{"formula": "Mg3Hg2STe4", "sg": "R3m, no. 160", "xc": "PBEsol", "remark": "without LO-TO splitting", "maximum zone-center phonon frequency (no LO-TO splitting) [1/cm]": 283}
{"formula": "IrMn", "sg": "P4/mmm, no. 123", "case": "(001) plane strained biaxially by +1%", "xc": "HISS", "magnetic moment [Bohr magnetons per atom]": 0.20}
{"formula": "Ta2WMoN4", "sg": "P3m1, no. 156", "case": "at 2 GPa", "xc": "r2SCAN", "average volume per atom [Å³ per atom]": 10.4}
{"formula": "TmMn2Ge2", "sg": "I4/mmm, no. 139", "case": "(110) plane strained biaxially by +3%", "experiment": "unstrained TmMn2Ge2 (I4/mmm): ordered moment 6.63 μB (polycrystal, for Tm, 2 K, neutron powder diffraction)", "xc": "HSE06", "mean density of states in a window of roughly ±0.2 eV centred on EF [states/eV per atom]": 0.228, "spin polarization near the Fermi level [%]": -28.53, "highest spin magnetic moment among all atomic sites [Bohr magnetons]": 3.759}
{"formula": "Nb2CrFe3", "sg": "P63/mmc, no. 194", "case": "uniaxial strain ε = +2.4% along [0001]", "xc": "PBEsol", "mean density of states in a window of roughly ±0.4 eV centred on EF [states/eV per atom]": 1.351, "spin polarization near the Fermi level [%]": -11.58, "highest spin magnetic moment among all atomic sites [Bohr magnetons]": 0.831, "E_strained − E_unstrained [meV atom⁻¹]": 6.343, "tension-positive uniaxial stress [GPa]": 6.628}
{"formula": "CdZnO2", "sg": "I41/amd", "xc": "r2SCAN", "calculated Eg [eV]": 0.45}
{"formula": "Sn4ZnSeTe4", "sg": "R3m, no. 160", "xc": "TASK", "calculated Eg [eV]": 0.00}
{"formula": "K2PdHg2Cl8", "sg": "C2/m", "xc": "WC", "remark": "doubtful: it relaxed to a cell whose proportions differ from the given one's by over 8%", "average volume per atom [Å³ per atom]": 24.2}